Simulation summary

Task: estimate the LDA result for InZr2S3 (P-3m1).
Answer: atomic volume 20.0 Å³ per atom

Q: What does rev-vdW-DF2 give for ordered SnS0.5Se0.5 (Amm2) (-3% isotropic strain within the (001) plane)?
A: The atomic volume is 24.3 Å³ per atom.

Q: What does SevenNet-0 (machine-learned potential) give for Al (Fm-3m)?
A: The atomic volume is 16.5 Å³ per atom.
When it is measured, the volume is 16.41 Å³/atom (diffraction).

Q: What does PBE give for MoSn2 (I4/mmm)?
A: The atomic volume is 19.8 Å³ per atom.

Q: What does PBEsol give for CdZn2Mg3S3Se3 (P31m)?
A: The atomic volume is 23.4 Å³ per atom.

Task: estimate the PBE+D3(BJ) result for PtHfS4 (P2/m) (+1% isotropic strain within the (100) plane).
Answer: atomic volume 20.0 Å³ per atom

Task: estimate the PBEsol result for LiInO (P4/mmm).
Answer: atomic volume 13.2 Å³ per atom

Task: estimate the MEAM (force field) result for Fe3Mn (R-3m) (-1% isotropic strain within the (11-20) plane).
Answer: atomic volume 11.7 Å³ per atom